First-principles data

DFT-r2SCAN gives AsGa3In4P6 (Cm) a formation enthalpy of -0.41 eV/atom.
WC predicts that BCo4Y (P6/mmm) (FM ordering) has a formation enthalpy of -0.33 eV/atom.
vdW-DF-C09 gives KNbO3 (R-3) (remark: doubtful: it includes the strain energy of another functional's geometry) a formation enthalpy of -2.79 eV/atom. In experiments on KNbO3 (orthorhombic perovskite, Amm2), the formation enthalpy is -1336 kJ/mol (powder, 298 K, oxide melt solution calorimetry with thermochemical cycle).
DFT-PBEsol predicts that Cu2InSb (P4/mmm) has a formation enthalpy of 0.21 eV/atom.
DFT-r2SCAN gives C5CrTa3V (R3m) (remark: doubtful: it includes the strain energy of another functional's geometry) a formation enthalpy of -0.51 eV/atom.
PET-OMat-S (machine-learned potential) gives Co3FeNi2 (P3m1) a formation enthalpy of 0.01 eV/atom.
SevenNet-0 (machine-learned potential) predicts that BiLa2O6Ti (R3) has a formation enthalpy of -2.78 eV/atom.
PET-MAD-S 1.6 (machine-learned potential) predicts that Ga2N3Y (P-3m1) has a formation enthalpy of -0.69 eV/atom.
DFT-r2SCAN gives Li2MnO8V3 (P63mc) (remark: doubtful: it includes the strain energy of another functional's geometry) a formation enthalpy of -2.52 eV/atom.
SCAN predicts that PtNiSi (F-43m) (remark: doubtful: it includes the strain energy of another functional's geometry) has a formation enthalpy of -0.23 eV/atom.
DFT-PBE gives K2ClI (P4/mmm) a formation enthalpy of -1.76 eV/atom.
DFT-PBE gives Cr8Ni12B6Sn3 (Fm-3m) a formation enthalpy of -0.09 eV/atom.